{"formula": "As₂SSc₆", "sg": "C2/m, No. 12", "xc": "r2SCAN+rVV10", "volume [Å³/atom]": 20.2}
{"formula": "ordered RbAlSe₁.₅S₀.₅", "sg": "Pm, No. 6", "xc": "HSE06", "volume [Å³/atom]": 35.3}
{"formula": "Al₃CoTa₂", "sg": "R3̄m, No. 166", "xc": "r2SCAN", "volume [Å³/atom]": 14.5}
{"formula": "ordered Sn₀.₆Si₀.₄", "sg": "Imma, No. 74", "xc": "PET-OMAD-S (machine-learned potential)", "volume [Å³/atom]": 28.1}
{"formula": "AgScTe₂", "sg": "P3̄m1, No. 164", "xc": "PET-MAD-S 1.6+D3(BJ) (machine-learned potential)", "volume [Å³/atom]": 25.8}
{"formula": "C₂NNbTi₂", "sg": "I4mm, No. 107", "xc": "r2SCAN+rVV10", "volume [Å³/atom]": 10.3}
{"formula": "ordered LaTe₀.₅Se₀.₂₅S₀.₂₅", "sg": "P2/m, No. 10", "xc": "PET-OMAD-S (machine-learned potential)", "volume [Å³/atom]": 29.1}
{"formula": "Al₃RhSc₃Sn₂", "sg": "P6̄2m, No. 189", "xc": "PBEsol", "volume [Å³/atom]": 19.0}
{"formula": "BiIn₂Sb", "sg": "I4̄2d, No. 122", "xc": "PET-OMAD-S (machine-learned potential)", "volume [Å³/atom]": 36.2}
{"formula": "Ba₄BiHg₄K₄Sb₃", "sg": "P4̄3m, No. 215", "xc": "r2SCAN", "volume [Å³/atom]": 36.2}
{"formula": "VFe2S4", "sg": "Pm", "xc": "PBEsol", "volume [Å³/atom]": 15.0}
{"formula": "RhRu₃", "sg": "Imm2, No. 44", "xc": "MACE-MPA-0 (machine-learned potential)", "volume [Å³/atom]": 13.9}
{"formula": "Ag₃Pd₅", "sg": "Cmmm, No. 65", "xc": "PET-MAD-S 1.6 (machine-learned potential)", "volume [Å³/atom]": 15.8}
{"formula": "H₆HfK₂", "sg": "P6̄2m, No. 189", "xc": "PET-OMAD-S (machine-learned potential)", "volume [Å³/atom]": 12.2}
{"formula": "AlLaO₆Y₂", "sg": "R3, No. 146", "xc": "SevenNet-l3i5+D3(BJ) (machine-learned potential)", "volume [Å³/atom]": 12.8}
{"formula": "Br₅InNa₄", "sg": "I4/m, No. 87", "xc": "SevenNet-l3i5 (machine-learned potential)", "volume [Å³/atom]": 30.0}
{"formula": "Ga3Al2P4Sb", "sg": "Imm2", "xc": "PBEsol", "volume [Å³/atom]": 21.8}
{"formula": "NiSiV", "sg": "Pnma, No. 62", "xc": "r2SCAN", "volume [Å³/atom]": 12.0}
{"formula": "Co₅Ga₆", "sg": "Immm, No. 71", "xc": "PBEsol", "volume [Å³/atom]": 12.2}
{"formula": "CdCu₂GeS₂Te₂", "sg": "P1, No. 1", "xc": "MACE-MPA-0 (machine-learned potential)", "volume [Å³/atom]": 24.8}
{"formula": "Au₆BaSr₂", "sg": "P6/mmm, No. 191", "xc": "r2SCAN", "volume [Å³/atom]": 26.4}
{"formula": "Au₃GeLa", "sg": "Cm, No. 8", "xc": "PBEsol", "volume [Å³/atom]": 20.9}
{"formula": "As₂Ti₆Zn", "sg": "P6̄2m, No. 189", "xc": "r2SCAN", "volume [Å³/atom]": 16.0}
{"formula": "SrMgAg2Ga2", "sg": "P-3m1", "xc": "PBEsol", "volume [Å³/atom]": 21.4}
{"formula": "CGe₃Si₂", "sg": "Cm, No. 8", "xc": "r2SCAN", "volume [Å³/atom]": 17.6}
{"formula": "CuRb₂S₄Ta", "sg": "Fddd, No. 70", "lab value": "volume = 28.19 Å³/atom (diffraction)", "xc": "MACE-MPA-0 (machine-learned potential)", "volume [Å³/atom]": 29.8}
{"formula": "RhIr8", "sg": "I4/mmm", "xc": "MACE-MPA-0 (machine-learned potential)", "volume [Å³/atom]": 14.3}
{"formula": "AsS₂Sc₃", "sg": "P3̄m1, No. 164", "xc": "r2SCAN", "volume [Å³/atom]": 18.6}
{"formula": "PbSnPo2", "sg": "R-3m", "xc": "PBEsol", "volume [Å³/atom]": 34.3}
{"formula": "C₅NbTa₂V₂", "sg": "I4/mmm, No. 139", "xc": "r2SCAN+SOC", "volume [Å³/atom]": 10.4}
{"formula": "CaGaRhY", "sg": "Amm2, No. 38", "xc": "r2SCAN", "volume [Å³/atom]": 23.2}
{"formula": "CuHfPd₂", "sg": "I4/mmm, No. 139", "xc": "PBEsol", "volume [Å³/atom]": 15.0}